Computed values

v2-sregTM predicts that MnSnPb in Ima2 has a density of states within about 0.2 eV of the Fermi level of 0.574 states/eV per atom, a spin polarisation near the Fermi level of 1.85 % and a largest spin moment on one atom of 2.799 μB.
PBEsol gives Ca<sub>4</sub>Ni<sub>4</sub>Ga in C2/m a density of states within about 0.2 eV of the Fermi level of 0.538 states/eV per atom.
MACE-MPA-0 (machine-learned potential) predicts that Sc<sub>3</sub>TaCo<sub>4</sub> in P4/mmm (biaxially strained by +1% in the (001) plane) has a volume of 15.2 Å³/atom.
GW (G₀W₀@PBEsol) predicts that RuPt in P4/mmm has a density of states within about 0.2 eV of the Fermi level of 1.378 states/eV per atom and a mean Fermi velocity of 4.685 10⁵ m/s.
PBEsol predicts that TiTaFeNi in F-43m has an energy of formation of -0.25 eV/atom.
PET-MAD-S 1.6 (machine-learned potential) predicts that L12 AgCu<sub>3</sub> has a lowest optical phonon at the zone centre (negative if imaginary) of 128.2 cm⁻¹.
GFN1-xTB (tight binding) gives lonsdaleite (C) in P63/mmc a volume of 5.6 Å³/atom. Experiment gives it a volume of 5.56 Å³/atom (diffraction).
LDA predicts that RbBaP in F-43m has a hole mass (harmonic mean over directions) of 1.031 m_e, a shear modulus (Hill average) of 10.30 GPa, a Young's modulus (Hill average) of 27.41 GPa, an elastic constant C11 of 48.44 GPa and an elastic constant C12 of 16.35 GPa.
PBEsol gives Hf<sub>3</sub>C<sub>2</sub>N in P-3m1 (remark: without LO-TO splitting) a top optical phonon of 658 cm-1.
PBEsol predicts that BeHg<sub>4</sub>Se<sub>3</sub>Te<sub>2</sub> in Imm2 has a volume of 28.4 Å³/atom.
PBEsol predicts that LiZrRhSn in F-43m (remark: without LO-TO splitting) has a top optical phonon of 394 cm-1.
PBEsol predicts that La<sub>4</sub>Au<sub>3</sub>Ag in Pmm2 has a density of 9.719 g/cm³, a mean distance to the nearest neighbour of 3.095 Å, a lattice constant a of 3.944 Å, a lattice constant b of 4.773 Å, a lattice constant c of 11.38 Å and a mean distance from the Ag site to its 9 nearest neighbours of 3.146 Å.
vdW-DF-cx gives NbWB<sub>2</sub> in Amm2 a density of states within about 0.2 eV of the Fermi level of 0.369 states/eV per atom and a mean Fermi velocity of 5.932 10⁵ m/s.
WC gives Hf6CrSn2 in P-62m (+3.6% biaxial strain in the (10-10) plane) a density of states within about 0.2 eV of the Fermi level of 0.799 states/eV per atom.
PBEsol gives PbSrPBr in R3m a mean electron mass of 0.25 m_e.
r2SCAN predicts that Zr<sub>2</sub>SiC in P6<sub>3</sub>/mmc has a density of 5.694 g/cm³, a mean distance to the nearest neighbour of 2.446 Å, a lattice constant a of 3.325 Å, a lattice constant c of 13.56 Å and a mean distance from the Si site to its 12 nearest neighbours of 3.085 Å.
MGGAC gives EuNiSn<sub>3</sub> in I4mm a density of states within about 0.2 eV of the Fermi level of 0.408 states/eV per atom, a spin polarisation near the Fermi level of 24.88 % and a largest spin moment on one atom of 6.562 μB.
SevenNet-0 (machine-learned potential) predicts that Co<sub>7</sub>GeSi<sub>6</sub> in P4/mmm has a volume of 11.0 Å³/atom.
PBEsol gives ordered In<sub>1.5</sub>Al<sub>0.5</sub>PBi in P1 a density of 5.991 g/cm³, a mean distance to the nearest neighbour of 2.580 Å, a lattice constant a of 4.353 Å, a lattice constant b of 8.356 Å, a lattice constant c of 13.66 Å and a mean distance from the Bi site to its 4 nearest neighbours of 2.824 Å.
r2SCAN predicts that B4N3As in Amm2 has a lattice constant a of 2.776 Å, a lattice constant b of 5.661 Å, a lattice constant c of 7.963 Å, a density of 4.252 g/cm³ and a mean distance to the nearest neighbour of 1.648 Å.
PBEsol+U+SOC gives Sr<sub>2</sub>Sc<sub>2</sub>O<sub>5</sub> in P4/mmm a computed band gap of 1.98 eV.
LDA predicts that Hf<sub>4</sub>AuAsO<sub>2</sub> in P-6m2 has a computed band gap of 0.00 eV.
HSE06 gives Mg<sub>2</sub>Nb<sub>3</sub>O<sub>8</sub> in C2/m (remark: doubtful: a missing or small moment may come from starting with too little spin, or none) a density of states within about 0.4 eV of the Fermi level of 0.119 states/eV per atom.
MACE-MPA-0 (machine-learned potential) gives BaAu5 in P6/mmm an energy of formation of -0.34 eV/atom.